{"compound": "MgAl2SeS3", "space_group": "Cm", "method": "DFT (PBEsol)", "computed band gap [eV]": 2.40}
{"compound": "Zr2Ni2Au", "space_group": "P4/mbm", "system": "(100) surface, 10.4 Å film", "method": "HSE12s", "computed band gap [eV]": 0.00}
{"compound": "CuNb2O6 (100)", "space_group": "P-1", "system": "d_slab = 7.3 Å", "experiment": "bulk CuNb2O6 (phase not stated): band gap 1.9 eV", "method": "PBEsol+DMFT", "remark": "not the ground state", "computed band gap [eV]": 2.85}
{"compound": "SnGe3 (11-20)", "space_group": "R-3", "system": "d_slab = 15.5 Å", "method": "GAM", "computed band gap [eV]": 0.00}
{"compound": "Ba2PtAl2 (11-20)", "space_group": "R-3m", "system": "d_slab = 4.3 Å", "method": "hybrid DFT (HSE06)", "computed band gap [eV]": 0.00}
{"compound": "Ta8W", "space_group": "I4/mmm", "method": "hybrid DFT (HSE06)", "computed band gap [eV]": 0.00}
{"compound": "Y5GeTe4", "system": "thin film exposing the (001) face, t ≈ 9 Å, outermost Y atoms replaced with Lu", "method": "hybrid DFT (HSE06)", "computed band gap [eV]": 0.00}
{"compound": "Mg2AuAg", "space_group": "Fm-3m", "system": "(110) surface, 18.5 Å film", "method": "hybrid DFT (HSE06)", "computed band gap [eV]": 0.00}
{"compound": "CaLa2Ni2 (100)", "space_group": "Cmmm", "system": "d_slab = 4.1 Å", "method": "hybrid DFT (HSE06)", "computed band gap [eV]": 0.00}
{"compound": "Sc2GaAlN4 (010)", "space_group": "C2/m", "system": "d_slab = 7.7 Å", "method": "r2SCAN+SOC", "computed band gap [eV]": 1.31}
{"compound": "CaYPt4In2 (11-20)", "space_group": "P-6m2", "system": "d_slab = 9.1 Å", "method": "HSE12", "computed band gap [eV]": 0.00}
{"compound": "Sr2LaTe3", "system": "(11-20) film, about 9 Å thick ({110} on the underlying cubic axes), with Ca for the outermost Sr", "method": "HISS+SOC", "computed band gap [eV]": 0.00}
{"compound": "Cd2ZnTe3", "space_group": "Cc", "method": "N12-SX", "computed band gap [eV]": 1.67}
{"compound": "Cs2TlAs", "space_group": "P21/m", "method": "PBEsol+D3(BJ)", "computed band gap [eV]": 0.15}
{"compound": "Ni2AgSi", "system": "thin film exposing the (110) face, slab thickness of about 8 Å, indexed in the ordered cell, Ag atoms nearest the surface replaced with Zn", "method": "hybrid DFT (HSE06)", "computed band gap [eV]": 0.00}
{"compound": "MgCdSc3Ag", "space_group": "I4/mmm", "method": "hybrid DFT (HSE06)", "computed band gap [eV]": 0.00}
{"compound": "MgLaPt (100)", "space_group": "P4/nmm", "system": "d_slab = 6.3 Å", "method": "hybrid DFT (HSE06)", "computed band gap [eV]": 0.00}
{"compound": "TaNbVW", "system": "thin film exposing the (110) face, t ≈ 11 Å, outermost Nb atoms replaced with Hf", "method": "DFT (PBEsol)", "computed band gap [eV]": 0.00}
{"compound": "B-type Lu2O3 (100)", "system": "d_slab = 17.9 Å", "experiment": "bulk Lu2O3 (Ia-3): band gap 5.79 eV (optical spectra)", "method": "DFT (r2SCAN)", "computed band gap [eV]": 3.90}
{"compound": "MgZnTe2 (110)", "space_group": "I-42d", "system": "d_slab = 11.1 Å", "method": "DFT (r2SCAN)", "computed band gap [eV]": 2.57}
{"compound": "CsTl2NbTe2Se2", "space_group": "Fmm2", "method": "hybrid DFT (HSE06)", "computed band gap [eV]": 1.99}
{"compound": "SrRhCoAs2 (100)", "space_group": "I-4m2", "system": "d_slab = 3.9 Å", "method": "DFT (PBEsol)", "computed band gap [eV]": 0.00}
{"compound": "MnCo4 (101)", "space_group": "I4/m", "system": "d_slab = 8.7 Å", "method": "HISS", "computed band gap [eV]": 0.00}
{"compound": "Pd3Ni2", "space_group": "C2/c", "system": "(110) surface, 8.2 Å film", "method": "hybrid DFT (HSE06)", "computed band gap [eV]": 0.00}
{"compound": "AgGaP2Se5S", "space_group": "P1", "method": "r2SCAN+D3(BJ)", "computed band gap [eV]": 0.91}
{"compound": "Ti3Ag", "space_group": "P4/nmm", "method": "hybrid DFT (HSE06)", "computed band gap [eV]": 0.00}
{"compound": "TiMoSn", "space_group": "I4/mmm", "system": "(110) surface, 6.7 Å film", "method": "hybrid DFT (HSE06)", "computed band gap [eV]": 0.00}
{"compound": "PaCl4", "space_group": "I41/amd", "system": "(001) surface, 9.4 Å film", "method": "hybrid DFT (HSE06)", "computed band gap [eV]": 2.06}
{"compound": "V3Mo2", "space_group": "R-3m", "system": "(11-20) surface, 8.5 Å film", "method": "HISS", "computed band gap [eV]": 0.00}
{"compound": "Cs2UI6", "space_group": "Fm-3m", "method": "hybrid DFT (HSE06)", "remark": "doubtful", "computed band gap [eV]": 0.00}
{"compound": "HfNbSe2Te2", "space_group": "Cm", "method": "r2SCAN+rVV10", "computed band gap [eV]": 0.00}
{"compound": "Zr6PdSe2", "system": "thin film exposing the (10-10) face, slab thickness of about 13 Å, indexed in the ordered cell, Zr atoms nearest the surface replaced with Hf", "method": "MS-B86bl", "computed band gap [eV]": 0.00}